When ordered Mg0.5Zn0.5O (P-4m2, no. 115) (-2.4% biaxial strain in the (110) plane) is calculated with HSE06@PBE, the computed direct gap Eg,dir is 3.587 eV. When Mg0.5Zn0.5O (alloy, P63mc) is measured, the band gap is 4.5 eV (film). When Mg2CdZnO4 (C2/m, no. 12) (-2% biaxial strain in the (100) plane) is calculated with HSE06+D3(BJ)-ATM, the computed direct gap Eg,dir is 3.096 eV. We ran HSE06@PBE on layered α-LiAlO2 (+1.5% biaxial strain in the (0001) plane, other dimensions held) and found that its computed direct gap Eg,dir is 7.998 eV. When HfZrO4 (P-4m2) (+3.6% biaxial strain in the (001) plane) is calculated with HSE06@PBE, the computed direct gap Eg,dir is 5.641 eV. We ran GGA-PBEsol on FeSi-type RuSi (P213) and found that its computed direct gap Eg,dir is 0.312 eV. Experiment gives it a band gap of 0.26 eV (electrical transport). When Tl2SeBr6 (Fm-3m, no. 225) is calculated with HSE06@PBE, the computed direct gap Eg,dir is 2.640 eV. When HfZr2TiO8 (Pmm2) is calculated with AM05, the computed direct gap Eg,dir is 2.257 eV. When ordered AlP0.5Sb0.5 (P3m1, no. 156) is calculated with HSE06@PBE, the computed direct gap Eg,dir is 0.927 eV. We ran HSE06@PBE on berlinite (AlPO4) (P3121, no. 152) (on the lattice of GaPO4) and found that its computed direct gap Eg,dir is 7.752 eV. We ran HSE on ordered Sn0.125Si0.375Ge0.5 (Pm, no. 6) (remark: doubtful: the step to a band edge, which was taken from another method's bands, may not hold here) and found that its computed direct gap Eg,dir is 0.353 eV. When Li4AsH (I41/a, no. 88) is calculated with PBE+D3, the computed direct gap Eg,dir is 1.317 eV. When ordered MoS0.5Se1.5 (P3m1, no. 156) is calculated with MS2, the computed direct gap Eg,dir is 1.218 eV.